Calculated properties

* A-type europia (P-3m1): PBEsol+SOC electronic density of states near the Fermi level (within about 0.2 eV) 1.808 states/eV per atom, max. atomic spin moment ms 5.995 μB, magnitude of the largest atomic orbital magnetic moment 1.008 μB
* hexagonal Sn2V (P6422), on the lattice of NbSn2: PBEsol electronic density of states near the Fermi level (within about 0.2 eV) 0.709 states/eV per atom, spin polarisation of the electronic states near the Fermi level 24.49 %, max. atomic spin moment ms 0.675 μB
* La2Ir3RhGe4 (P-4m2): MGGAC (remark: doubtful: the k-mesh, or the interpolation on it, may be too coarse) electronic density of states near the Fermi level (within about 0.2 eV) 0.560 states/eV per atom
* monoclinic ordered La2Ru2Al0.5Ga0.5 (C2), +2.4% biaxial strain in the (100) plane, other dimensions held: HSE06 electronic density of states near the Fermi level (within about 0.2 eV) 0.302 states/eV per atom, E(ε) − E(0) 14.01 meV per atom, average in-plane normal stress (+ tensile, − compressive) 4.024 GPa
* Ru2HfGe2 (I4/mmm): HSE06 electronic density of states near the Fermi level (within about 0.2 eV) 0.237 states/eV per atom
* tetragonal Co6MnTi (P4/mmm), +1.5% biaxial strain in the (001) plane, other dimensions held: r²SCAN (remark: doubtful) electronic density of states near the Fermi level (within about 0.2 eV) 0.654 states/eV per atom, spin polarisation of the electronic states near the Fermi level -63.52 %, max. atomic spin moment ms 3.412 μB
* monoclinic Ni7Mo2 (C2/m): LDA electronic density of states near the Fermi level (within about 0.2 eV) 0.919 states/eV per atom
* hexagonal Ni5Fe (P-62m): r²SCAN electronic density of states near the Fermi level (within about 0.2 eV) 0.919 states/eV per atom, spin polarisation of the electronic states near the Fermi level -68.71 %, modulus of rigidity (Hill average) 89.31 GPa, VRH Young's modulus 235.3 GPa, elastic tensor component C11 345.3 GPa, elastic tensor component C12 170.2 GPa
* hexagonal PdCo3 (P-6m2), spins ferromagnetic: LDA electronic density of states near the Fermi level (within about 0.2 eV) 1.012 states/eV per atom, average Fermi velocity 2.987 10⁵ m/s, spin polarisation of the electronic states near the Fermi level -64.64 %, max. atomic spin moment ms 1.710 μB
* Co2NiGa (P4/mmm): HSE06 electronic density of states near the Fermi level (within about 0.2 eV) 0.291 states/eV per atom, spin polarisation of the electronic states near the Fermi level -7.68 %, max. atomic spin moment ms 2.182 μB
* monoclinic CuTa (P21/m), on the lattice of TaRh: PBEsol electronic density of states near the Fermi level (within about 0.2 eV) 0.843 states/eV per atom, average Fermi velocity 3.722 10⁵ m/s, modulus of rigidity (Hill average) 43.61 GPa, VRH Young's modulus 119.0 GPa, Poisson's ratio νH in the Hill approximation 0.364, speed of sound (longitudinal, polycrystalline) 3.948 km s⁻¹
* tetragonal SnCoLa5 (P4/mmm), -2.4% biaxial strain in the (001) plane: PBEsol electronic density of states near the Fermi level (within about 0.2 eV) 1.183 states/eV per atom, E(ε) − E(0) 8.508 meV per atom, average in-plane normal stress (+ tensile, − compressive) -1.976 GPa
* Co3Ni2Si5 (P4/mmm): LDA electronic density of states near the Fermi level (within about 0.2 eV) 0.658 states/eV per atom, spin polarisation of the electronic states near the Fermi level -28.34 %, max. atomic spin moment ms 0.377 μB
* monoclinic Ge2RhSe2Te2 (C2/m): mBEEF electronic density of states near the Fermi level (within about 0.2 eV) 0.361 states/eV per atom
* tetragonal TiZr2C2 (P4/mbm): OFR2 electronic density of states near the Fermi level (within about 0.2 eV) 0.816 states/eV per atom
* tetragonal AuPdTi (I4mm): PBEsol+SOC electronic density of states near the Fermi level (within about 0.2 eV) 0.516 states/eV per atom
* tetragonal PtNiFe2 (P4/mmm): r2SCAN+SOC electronic density of states near the Fermi level (within about 0.2 eV) 0.573 states/eV per atom, max. atomic spin moment ms 3.022 μB, magnitude of the largest atomic orbital magnetic moment 0.069 μB
* tetragonal Cu3NiPt4 (P4/mmm): r²SCAN electronic density of states near the Fermi level (within about 0.2 eV) 0.644 states/eV per atom, spin polarisation of the electronic states near the Fermi level -33.67 %, max. atomic spin moment ms 1.101 μB
* tetragonal NbZrHfSb (I4/mmm): r2SCAN+D3(BJ)-ATM electronic density of states near the Fermi level (within about 0.2 eV) 0.558 states/eV per atom
* cubic MnGe (manganese monogermanide) (Pm-3m): HSE06 electronic density of states near the Fermi level (within about 0.2 eV) 0.386 states/eV per atom, spin polarisation of the electronic states near the Fermi level -38.94 %, max. atomic spin moment ms 4.187 μB [experiment: MnGe (B20 cubic, P213): ordered moment 1.83 μB (for Mn, 10 K, neutron powder diffraction)]
* cubic CmO2 (Fm-3m), -1% biaxial strain in the (111) plane: PBEsol+SOC (remark: doubtful) electronic density of states near the Fermi level (within about 0.2 eV) 0.582 states/eV per atom
* tetragonal Zn2RhY3 (P4/mmm): PBEsol (remark: doubtful) electronic density of states near the Fermi level (within about 0.2 eV) 0.777 states/eV per atom
* tetragonal CuNb2 (I4/mcm), on the lattice of Nb2Pt: LDA electronic density of states near the Fermi level (within about 0.2 eV) 1.205 states/eV per atom
* Pd3AgCu2Au2 (R3m), on the lattice of Ni3AgCu2Au2: WC electronic density of states near the Fermi level (within about 0.2 eV) 0.341 states/eV per atom